Within HSE06, the (11-20) surface plane of MgAuP in P3m1 (t_film = 4.1 Å) is found to have a calculated smallest direct gap of 1.676 eV.

Within PET-OMAD-S+D3(BJ) (machine-learned potential), TiSn4S5Se5 in Cm (remark: doubtful: it relaxed to a cell whose proportions differ from the given one's by over 8%) is found to have a lowest optical phonon at the zone centre (negative if imaginary) of 36.26 cm⁻¹.

An Al_Mo center in a sheet of molybdenum(IV) telluride (MoTe2) (x_Al = 25%) was studied in LAK (remark: doubtful: the cell isn't fully relaxed), where its work function equals 4.68 eV.

A neutral O interstitial in calcite-type FeBO3 in R-3c (40-atom cell) was studied in HSE06, where its calculated widest gap near the Fermi level equals 3.389 eV, its calculated gap between filled and empty levels equals 3.389 eV, its net spin moment of the cell equals 0.000 μB and its largest spin moment on one atom equals 4.241 μB.

An As_S center (next to 2 Mo and 1 W) in W2TiMoS8 in Pmm2 (1 of 32 replaced) was studied in rVV10, where its density of states within about 0.4 eV of the Fermi level equals 0.421 states/eV per atom.

iron thiochromite (FeCr2S4) in C2/m was studied in GGA-PBEsol, where its formation energy equals -0.73 eV per atom. In the lab, FeCr2S4 (Fd-3m) shows a formation enthalpy of -488.4 kJ/mol (powder, 298.15 K, solid-state galvanic cell EMF).

A sheet of TaMo3S4Se4 in Pm (2 layers) was studied in r2SCAN+D3(BJ) (remark: doubtful), where its work function equals 5.58 eV.

A Ti_Hf center in HfZrSn in P31m (1 of 9 replaced) was studied in rev-vdW-DF2 (remark: doubtful: it includes the strain energy of another functional's geometry), where its substitution energy equals -0.02 eV.